First-principles data

PBEsol+D3 predicts that chalcopyrite AgAlS2 (I-42d) (+1% biaxial strain in the (100) plane) has a volume of 20.6 Å³ per atom. Measurements on unstrained AgAlS2 (I-42d) find a volume of 20.80 Å³/atom (diffraction).